{"formula": "Cu3Al", "sg": "P4/mmm, No. 123", "case": "uniaxially strained by -4.5% along [001], zero transverse strain", "xc": "EAM (force field)", "remark": "without LO-TO splitting", "highest zone-center phonon [cm⁻¹]": 330}
{"formula": "WC-type NbN", "case": "+2.4% shear, axes [1-100] and [11-20]", "xc": "GGA-PBEsol", "density of states within about 0.2 eV of the Fermi level [states/eV per atom]": 0.119, "energy relative to the unstrained cell [meV/atom]": 3.698, "shear stress [GPa]": 4.588}
{"formula": "Ge3SiO8", "sg": "P2/m, No. 10", "case": "under biaxial strain of +2.4% in the (010) plane, other dimensions fixed", "xc": "GGA-PBEsol", "hole mass (harmonic mean over directions) [m_e]": 1.358, "mean in-plane stress, positive in tension [GPa]": 10.39}
{"formula": "TaN", "sg": "P-6m2, No. 187", "case": "constrained to the WN lattice", "xc": "SevenNet-l3i5 (machine-learned potential)", "lowest optical phonon at the zone centre (negative if imaginary) [cm⁻¹]": 396.1}
{"formula": "SrAlS2F", "sg": "P4/mmm", "xc": "PET-MAD-S 1.6 (machine-learned potential)", "shear modulus (Hill average) [GPa]": 62.72, "Young's modulus (Hill average) [GPa]": 152.2, "elastic constant C11 [GPa]": 166.2, "elastic constant C12 [GPa]": 66.76, "elastic constant C13 [GPa]": 38.66, "elastic constant C33 [GPa]": 176.7}
{"formula": "Au4InAg", "sg": "R3, No. 146", "xc": "PBE+D3(BJ)", "remark": "doubtful: it includes the strain energy of another functional's geometry", "formation energy [eV per atom]": -0.10}
{"formula": "TiHfCN", "sg": "Pm, No. 6", "xc": "MACE-MPA-0 (machine-learned potential)", "volume [Å³ per atom]": 11.1}
{"formula": "InSe", "sg": "Pnnm, No. 58", "case": "initially P21/c", "xc": "LDA", "volume [Å³ per atom]": 24.7}
{"formula": "ZrSe2", "sg": "Fm-3m, No. 225", "xc": "LAK", "theoretical band gap [eV]": 0.00, "measured": "ZrSe2 (1T, P-3m1): band gap = 1.1 eV"}
{"formula": "AgGaSSe", "sg": "Pc, No. 7", "case": "P1 site ordering, fraction of unlike pairs = 50%", "xc": "AM05", "hole mass (harmonic mean over directions) [m_e]": 0.197}
{"formula": "orthorhombic Ca3Mn2O7", "sg": "Cmc21, No. 36", "case": "+1.5% uniaxial strain parallel to [001]", "xc": "GGA-PBEsol", "volume [Å³ per atom]": 11.0, "measured": "unstrained Ca3Mn2O7 (Cmc21): volume = 11.10 Å³/atom (298 K, diffraction)"}
{"formula": "CdCl2", "case": "two-dimensional (2D) nanosheet, ε_yy = +3%, other strain components zero, y in-plane and ⊥ shortest lattice vector", "xc": "SevenNet-0+D3(BJ) (machine-learned potential)", "remark": "without LO-TO splitting", "highest zone-center phonon [cm⁻¹]": 198}
{"formula": "SrH2", "sg": "Pnma", "case": "on the lattice of BaH2", "xc": "vdW-DF-C09", "bulk modulus [GPa]": 15, "measured": "SrH2 (P63/mmc): bulk modulus = 42.4 GPa (extrapolated to zero pressure from above about 7 GPa, at room temperature, by x-ray diffraction under compression, on a powder)"}
{"formula": "ZrAg5Sn2", "sg": "Pmm2, No. 25", "case": "biaxial ε_∥ = -1%, (100) plane", "xc": "GGA-PBEsol", "volume [Å³ per atom]": 18.6}
{"formula": "Mg4MnO5", "sg": "I4/mmm, No. 139", "case": "under biaxial strain of +2% in the (001) plane, other dimensions fixed", "xc": "MACE-MPA-0 (machine-learned potential)", "energy relative to the unstrained cell [meV/atom]": 8.053, "mean in-plane stress, positive in tension [GPa]": 6.094}
{"formula": "SnGeHf2O8", "sg": "Cmm2, No. 35", "xc": "GGA-PBE", "lattice constant a [Å]": 6.735, "lattice constant b [Å]": 6.744, "lattice constant c [Å]": 6.341, "density [g/cm³]": 7.799, "mean distance to the nearest neighbour [Å]": 2.002, "shortest distance from Ge to its first shell of neighbours [Å]": 1.945}